DFT results

Q: What does WC give for MnFePtNi9 (P4mm) (-3.6% biaxial strain in the (001) plane)?
A: The magnetic moment per atom is 0.96 μ_B/atom.

Q: What does LDA give for Pt5PbGe (P4/mmm) (remark: without LO-TO splitting)?
A: The top zone-centre optical mode is 256 cm-1.

Q: What does GGA-PBEsol give for Hf$_{4}$TiNbN$_{6}$ (P3m1) (applied [0001]–[1$\bar{1}$00] shear of +5.4%)?
A: The electronic density of states near the Fermi level (within about 0.4 eV) is 0.335 states/eV per atom, the E$_{strained}$ − E$_{unstrained}$ is 22.84 meV/atom and the shearing stress is 12.54 GPa.

Task: estimate the r²SCAN result for InGaNAs (Pm).
Answer: mean bond length between the N site and its 4 nearest neighbours 2.169 angstrom

Task: estimate the GGA-PBEsol result for TaNb$_{6}$WC$_{4}$ (P3m1).
Answer: electronic density of states near the Fermi level (within about 0.4 eV) 0.448 states/eV per atom

Q: What does HSE give for MgCd$_{3}$S$_{4}$ (I$\bar{4}$2m)?
A: The calculated VBM–CBM gap is 2.67 eV.

Task: estimate the MACE-MPA-0 (machine-learned potential) result for Lu$_{5}$SbBi$_{4}$ (I4/m).
Answer: mean atomic volume 29.5 Å³ per atom

Q: What does HSE12 give for MgMn$_{4}$S$_{3}$Se$_{2}$ (R3m) (at the lattice parameters of MgCd$_{4}$S$_{3}$Se$_{2}$)?
A: The largest local magnetic moment (spin contribution) is 4.679 μ_B.

Task: estimate the r²SCAN result for Pb3TaTi2O9 (P-3m1).
Answer: density ρ 9.113 g/cm^3, average distance from each atom to its closest neighbor 2.140 angstrom, lattice parameter along the a axis 5.631 angstrom, lattice parameter c 6.916 angstrom and mean bond length between the Pb site and its 12 nearest neighbours 2.820 angstrom

As measured, unstrained SiSe2 (phase not stated) has a band gap of 2.4 eV.
Task: estimate the r2SCAN+D3(BJ) result for orthorhombic silicon diselenide (-3% isotropic strain within the (001) plane).
Answer: calculated VBM–CBM gap 1.86 eV

Q: What does GGA-PBEsol give for Fe$_{2}$NiPb (P4/mmm)?
A: The bulk elastic modulus is 149 GPa.

Q: What does GGA-PBEsol give for CaAc$_{2}$O$_{4}$ (I4/mmm)?
A: The density ρ is 7.946 g/cm^3, the average distance from each atom to its closest neighbor is 2.231 angstrom, the lattice parameter along the a axis is 4.272 angstrom, the lattice parameter c is 12.79 angstrom and the mean bond length between the Ca site and its 4 nearest neighbours is 2.136 angstrom.

Task: estimate the GGA-PBEsol result for MgCdAgInS$_{4}$ (Cm).
Answer: median optical transition energy 5.165 eV

Experimentally, Ag2VPO6 (C2/m) has a volume of 12.33 Å³/atom (diffraction).
Task: estimate the r²SCAN result for Ag$_{2}$VPO$_{6}$ (C2/m).
Answer: mean atomic volume 12.2 Å³ per atom

Q: What does r²SCAN give for Mg$_{2}$ZnSnO$_{4}$ (C2/m)?
A: The mean atomic volume is 11.6 Å³ per atom.

Q: What does EV93 give for C$_{6}$H$_{22}$Br$_{4}$N$_{2}$Sn (P$\bar{1}$) (at 1 GPa)?
A: The CBM effective mass is 1.26 m0.

Q: What does rev-vdW-DF2 give for In$_{2}$ZrCl$_{6}$ (P$\bar{3}$1m) (at 3 GPa)?
A: The mean atomic volume is 27.1 Å³ per atom.

Q: What does r2SCAN0 give for Cu$_{2}$HgTiS$_{4}$ (I$\bar{4}$2m)?
A: The calculated minimum direct band gap is 2.277 eV.

Q: What does HSE give for AgAuIn$_{2}$S$_{4}$ (P222$_{1}$)?
A: The calculated minimum direct band gap is 0.803 eV and the reciprocal of the direction-averaged inverse hole effective mass is 0.297 m0.

Q: What does SCAN give for Cu$_{3}$NbSe$_{3}$Te (R3m)?
A: The CBM effective mass is 1.05 m0.

Q: What does GGA-PBEsol give for Co$_{7}$Pb (I4/mmm)?
A: The density ρ is 10.93 g/cm^3, the average distance from each atom to its closest neighbor is 2.444 angstrom, the lattice parameter along the a axis is 3.622 angstrom, the lattice parameter c is 14.35 angstrom and the average first-shell bond length around the Co site is 2.598 angstrom.

Task: estimate the LMBJ result for MgB2Te4 (I4/m).
Answer: calculated VBM–CBM gap 0.46 eV

Q: What does DD-r2SCANH give for Na$_{2}$Ba$_{2}$UO$_{2}$S$_{4}$ (P$\bar{1}$) (uniaxial strain ε = +3.6% along [001])?
A: The calculated minimum direct band gap is 3.344 eV.

Task: estimate the SCAN+rVV10 result for PdPt$_{3}$In$_{4}$ (Im$\bar{3}$m) (uniaxial strain ε = -0.75% along [110]).
Answer: electronic density of states near the Fermi level (within about 0.2 eV) 0.316 states/eV per atom

Task: estimate the r2SCAN+D3(BJ) result for C$_{16}$H$_{11}$BrO (P2$_{1}$/c) (at 1 GPa).
Answer: reciprocal of the direction-averaged inverse hole effective mass 3.472 m0

Task: estimate the r2SCAN+SOC result for WMo$_{5}$N$_{3}$ (P3m1) (+3% isotropic strain within the (0001) plane).
Answer: electronic density of states near the Fermi level (within about 0.2 eV) 0.611 states/eV per atom, E$_{strained}$ − E$_{unstrained}$ 34.87 meV/atom and mean in-plane stress σ$_{∥}$ (positive = tensile) 13.85 GPa

Task: estimate the r²SCAN result for Ir$_{2}$As$_{5}$O$_{12}$ (C2/m).
Answer: magnetic moment per atom 0.06 μ_B/atom

Q: What does GGA-PBEsol give for MgSe2 (C2/c)?
A: The mean bond length between the Mg site and its 8 nearest neighbours is 3.036 angstrom.

Task: estimate the PET-OMat-S+D3(BJ) (machine-learned potential) result for CH$_{4}$N$_{2}$Se (Pnma).
Answer: mean atomic volume 11.4 Å³ per atom

Experiment gives unstrained La2Zr2O7 (Fd-3m) a volume of 14.35 Å³/atom (diffraction).
Task: estimate the r²SCAN result for La2Zr2O7 (Fd-3m) (+2% biaxial strain in the (001) plane).
Answer: mean atomic volume 14.7 Å³ per atom

Q: What does r²SCAN give for La5Lu3Sb8 (R-3m)?
A: The E$_{f}$ is -1.40 eV per atom.

Task: estimate the PET-OMat-S (machine-learned potential) result for Y$_{2}$Pt$_{5}$P$_{2}$ (P4/mmm) (remark: without LO-TO splitting).
Answer: top zone-centre optical mode 413 cm-1